crystal; space group; system; method; volume [Å³ per atom]; measured
Al3GaN4; Pm-3m; at 4 GPa; PET-OMat-S (machine-learned potential); 9; -
ordered Ge₀.₂₅Si₀.₇₅C; P3m1; +1.5% uniaxial deformation along [0001]; PET-OMat-S+D3(BJ) (machine-learned potential); 11; -
Mg₂MnVO₆; P4/mmm; -; GGA-PBE; 10; -
zinc-blende Sn₀.₅Ge₀.₅; -; -; LDA; 28; -
LiBiHf₂O₆; P4/mmm; -; SevenNet-0+D3(BJ) (machine-learned potential); 14; -
ordered CdSe₀.₅Te₀.₅; P3m1; -; MS2; 31; -
Pt₂CoNi₂Al₅; C2/m; -0.8% uniaxial deformation along [010]; PET-OMat-S (machine-learned potential); 13; -
Co₂Si; P6₃/mmc; under 3 GPa pressure; GGA-PBE; 11; Co2Si (Pnma) at ambient pressure: volume 10.89 Å³/atom (diffraction)